DFT results

* ordered BiSbS0.5Te2.5 (space group P2/m, no. 10), +1.5% biaxial strain in the (001) plane, other dimensions held: rev-vdW-DF2 (remark: doubtful: the gap is so narrow that the bands may be crossed or inverted) calculated band-gap energy 0.07 eV
* ordered Mg0.8Zn0.2S (space group R3m, no. 160), +1.5% uniaxial strain along [11-20], other dimensions held: r2SCAN electron effective mass 0.27 m₀
* K4CuP2 (potassium copper phosphide) (space group R-3m, no. 166): r2SCAN formation energy from the elements -0.38 eV atom⁻¹
* CuIn2SbSe2 (space group I-4m2, no. 119), on the lattice of CuIn2AsSe2: PBEsol modulus of rigidity (Hill average) 17.20 GPa, Hill-averaged Young's modulus 47.98 GPa, elastic tensor component C11 111.7 GPa, elastic tensor component C12 51.91 GPa, elastic tensor component C13 68.01 GPa, elastic tensor component C33 86.84 GPa
* Ca-Ir-Al compound Ca2Ir2Al (space group Immm, no. 71): WC average DOS within approximately ±0.2 eV of the Fermi level 0.450 states/eV per atom
* Mn4FeRu3Ni4Sn4 (space group P-43m, no. 215): MACE-MPA-0 (machine-learned potential) B0 159 GPa
* Nb-Al-W compound Nb2AlW12 (space group I4/m, no. 87): PBEsol average volume per atom 15.8 Å^3/atom
* C30H10F6N2O4S2 (space group P21/c), at 4 GPa: HISS calculated band-gap energy 1.39 eV
* Mg2SnZnO4 (magnesium tin zinc oxide) (space group P2/m, no. 10), at 8 GPa: M06-SX calculated Eg (direct) 2.152 eV
* Ba2HfZrF12 (space group C222), +0.5% biaxial strain in the (100) plane: HSE06 calculated Eg (direct) 8.822 eV, strain energy Es 0.184 meV per atom, average in-plane stress (tensile positive) 0.880 GPa
* HfTiAsB (space group P63mc): HSEsol calculated band-gap energy 0.00 eV
* SrCaMgAl7 (space group P-4m2), at 2 GPa: r2SCAN relative volume variation -3.282 %
* trilithium vanadate (Li3VO4) (space group P2/c, no. 13), -3% uniaxial strain along [010]: HSE06+BSE Eb (lowest direct exciton) 1.145 eV, energy of the lowest optically active exciton 2.748 eV, real part of the complex refractive index at 589 nm with excitonic effects 2.299
* ZnInAlTe4 (space group I-4): LDA calculated Eg (direct) 0.975 eV
* Ga2Te2ClBr (space group P-1), P-1 order with 100% unlike pairs: r2SCAN+D4 average volume per atom 32.2 Å^3/atom
* Cs2KSnOF5 (space group I4mm, no. 107), -0.8% uniaxial strain along [110]: HSE06 cell length a 6.553 Å, c-axis lattice parameter 9.370 Å, D_calc 4.413 g/cm3, average nearest-neighbor distance ⟨dNN⟩ 2.299 Å, minimum first-shell distance around Sn 1.897 Å, longest center-to-vertex distance in the Sn coordination polyhedron 2.050 Å
* ZnAs2Te (space group R3m, no. 160): rev-vdW-DF2 calculated Eg (direct) 0.688 eV
* Cu2ZnSiS2Te2 (space group C2): PET-MAD-S 1.6 (machine-learned potential) B0 66 GPa
* NbAs (space group I41md), on the lattice of NbP: SevenNet-l3i5 (machine-learned potential) elastic tensor component C44 75.19 GPa, νH 0.369, longitudinal sound velocity vl (polycrystalline) 6.745 km s⁻¹, isotropic aggregate VS 3.073 km s⁻¹, θD^el 408.2 K; vs expt.: unstrained NbAs (Weyl semimetal phase, I41md): Debye temperature = 450 K (single crystal, calorimetric, thermal relaxation calorimetry)
* ZrW2C3 (zirconium tungsten carbide) (space group Immm, no. 71), on the lattice of ZrTa2C3: r2SCAN average nearest-neighbor distance ⟨dNN⟩ 2.220 Å, mean distance d_avg of the 6 nearest atoms from the W site 2.253 Å
* Ba4GeTeIBr (space group Imma, no. 74), Imma order with 100% unlike pairs: PBEsol formation energy from the elements -1.49 eV atom⁻¹
* Mn6GaGe (manganese gallium germanide) (space group P4/mmm, no. 123): r2SCAN (remark: not the ground state; doubtful: it relaxed to a cell whose proportions differ from the given one's by over 8%) average volume per atom 13.8 Å^3/atom
* Zr2CoIn8 (space group P4/mmm): PET-OMat-S (machine-learned potential) B0 77 GPa
* TaW6Al (space group R-3m): PET-OMat-S (machine-learned potential) modulus of rigidity (Hill average) 90.34 GPa, Hill-averaged Young's modulus 242.3 GPa, elastic tensor component C11 400.0 GPa, elastic tensor component C12 196.1 GPa, elastic tensor component C13 167.3 GPa, elastic tensor component C33 422.4 GPa
* Cr2AuSe4 (chromium gold selenide) (space group Fd-3m, no. 227): HSE03 net magnetization 0.82 μ_B/atom
* SrPr2Sc2O7 (strontium praseodymium scandium oxide) (space group I4/mmm, no. 139): MACE-MPA-0 (machine-learned potential) min. optical phonon freq. at Γ (imag. as negative) -57.55 cm-1
* Cs6OS2 (space group P-3m1, no. 164), at 0.5 GPa: DD-r2SCANH calculated Eg (direct) 4.058 eV, median optical transition energy E_med 8.296 eV
* PrTeCl (space group P4/nmm, no. 129): HSE06 calculated band-gap energy 0.94 eV
* W-Co-Ag compound W2Co3Ag3 (space group Amm2, no. 38), at 2.5 GPa: PBEsol average volume per atom 13.9 Å^3/atom
* Ti-Ni-Al compound Ti6NiAl (space group Pm-3, no. 200), +1% biaxial strain in the (001) plane: PBEsol average volume per atom 15.4 Å^3/atom
* Fe2CrCSn (space group P4/mmm, no. 123): r2SCAN average DOS within approximately ±0.2 eV of the Fermi level 0.653 states/eV per atom, spin polarisation of the electronic states near the Fermi level -27.27 %, modulus of rigidity (Hill average) 54.52 GPa, Hill-averaged Young's modulus 144.3 GPa, elastic tensor component C11 306.7 GPa, elastic tensor component C12 98.93 GPa
* AgCdHgBSe4 (space group I-4): HSE06 average volume per atom 24.0 Å^3/atom